Calculated properties

Q: What does HSE06 hybrid DFT give for a (110) slab of tetragonal Rb4HfTe4 [I-42m] (film 5.2 angstroms in thickness)?
A: The computed E_gap is 2.51 eV.

Task: estimate the HSE06 hybrid DFT result for the (100) surface of AgCuHgSiS4 [I-4] (5.5 Å film).
Answer: computed E_gap 2.08 eV

Q: What does HSE12 give for monoclinic MgSnZn2O4 [Cm]?
A: The computed E_gap is 2.62 eV.

Task: estimate the r2SCAN meta-GGA result for fluorite-type TiH2.
Answer: computed E_gap 0.00 eV
Experimentally, TiH2 (Fm-3m) has a band gap of 0 eV (metallic, no gap).

Q: What does r²SCAN+rVV10 give for a (010) slab of orthorhombic CrPdAs [Pnma] (film 3.8 angstroms in thickness)?
A: The computed E_gap is 0.00 eV.

Q: What does r²SCAN+rVV10+SOC give for a (100) slab of tetragonal Y2Sc2CSb2 [I4/mmm] (film 11.1 angstroms in thickness)?
A: The computed E_gap is 0.00 eV.

Q: What does GGA-PBEsol give for triclinic Mg2Cd3Hg3Se2Te6 [P1] (remark: doubtful: it relaxed to a cell whose proportions differ from the given one's by over 8%)?
A: The computed E_gap is 0.13 eV.

Task: estimate the HSE06 hybrid DFT result for a (311) slab of cubic W [Pm-3n] (film 3.6 angstroms in thickness).
Answer: computed E_gap 0.00 eV
Experimentally, bulk W (β, Pm-3n) has a band gap of 0 eV (a metal, no gap).

Q: What does HSE06 hybrid DFT give for Co2AgAl [P3m1]?
A: The computed E_gap is 0.00 eV.

Task: estimate the HSE06 hybrid DFT result for a (110) slab of orthorhombic ordered AgTe0.5S0.5 [Cmc21] (film 12.2 angstroms in thickness) (remark: doubtful).
Answer: computed E_gap 0.60 eV

Task: estimate the GGA-PBEsol result for a (11-20) slab of rhombohedral KTlO2 [R-3m] (film 6.9 angstroms in thickness).
Answer: computed E_gap 1.38 eV

Q: What does HISS give for the (110) surface of RbNa2Bi [Fm-3m] (8.5 Å film)?
A: The computed E_gap is 0.31 eV.